First-principles data

Calculations on Zn2MgO3 [P-3m1, trigonal] with PBEsol+D3(BJ) yield a cell volume per atom of 9.4 A^3/atom.
Calculations on NaTl2TaO4 [Cm, monoclinic] with N12 yield a cell volume per atom of 19.2 A^3/atom.
With optB88-vdW, we obtain for TiRh2 [Cmmm, orthorhombic] a cell volume per atom of 14.6 A^3/atom.
Calculations on Cd2HgS2Te [Imm2] (-1.5% biaxial strain in the (010) plane) with PBEsol yield a cell volume per atom of 27.3 A^3/atom.
With r2SCAN+D3(BJ)-ATM+SOC, we obtain for Sc6In4GaSn [I4/mmm] a cell volume per atom of 21.4 A^3/atom.
Calculations on TiSSe [P-3m1] with r2SCAN+D3(BJ) yield a cell volume per atom of 20.5 A^3/atom.
With r2SCAN+SOC, we obtain for SrPdAu4 [P-6m2, hexagonal] a cell volume per atom of 20.5 A^3/atom.
With PBEsol, we obtain for Na2Li4PSb [Pmm2] a cell volume per atom of 20.1 A^3/atom.
With r²SCAN, we obtain for CaCoMnGe2 [I-4m2] (+1% biaxial strain in the (001) plane) a cell volume per atom of 17.9 A^3/atom.
With PBEsol, we obtain for CaHgCl2 [R-3m, rhombohedral] a cell volume per atom of 31.9 A^3/atom.
With r²SCAN, we obtain for W2TiC3 [Cm, monoclinic] a cell volume per atom of 10.5 A^3/atom.
Calculations on Ag3PS2Te2 [C2, monoclinic] with r²SCAN yield a cell volume per atom of 24.9 A^3/atom.
With optPBE-vdW, we obtain for PrAuSi [P6_3mc, hexagonal] a cell volume per atom of 22.7 A^3/atom.
Calculations on Be3ZnSe4 [P-43m] with optB88-vdW yield a cell volume per atom of 18.8 A^3/atom.
With r²SCAN, we obtain for CdHg3ZnS5 [R3m, rhombohedral] a cell volume per atom of 24.5 A^3/atom.
With r²SCAN, we obtain for Pd4AlGa3 [Im-3m, cubic] a cell volume per atom of 14.4 A^3/atom.
With OFR2, we obtain for Hf5ScRu4Ga2 [I4/mmm] a cell volume per atom of 16.9 A^3/atom.
Calculations on Sc2GaAlN4 [I-4, tetragonal] with SCAN yield a cell volume per atom of 12.6 A^3/atom.
With rVV10, we obtain for In2TeS4 [C2/m, monoclinic] a cell volume per atom of 26.7 A^3/atom.
Calculations on Ti2O3 [Immm, orthorhombic] with PBEsol yield a cell volume per atom of 10.3 A^3/atom. In experiments on Ti2O3 (R-3c), the volume is 10.44 Å³/atom (diffraction).
With PET-OMat-S (machine-learned potential), we obtain for BaPdAs [P-6m2, hexagonal] a cell volume per atom of 26.9 A^3/atom.
Calculations on AlB4P5 [R3m, rhombohedral] with PBEsol yield a cell volume per atom of 13.0 A^3/atom.
Calculations on InAl3N4 [P3m1, trigonal] with LDA yield a cell volume per atom of 11.4 A^3/atom.
With r²SCAN, we obtain for Ag4Hg2Si2Te5Se3 [P1, triclinic] a cell volume per atom of 29.5 A^3/atom.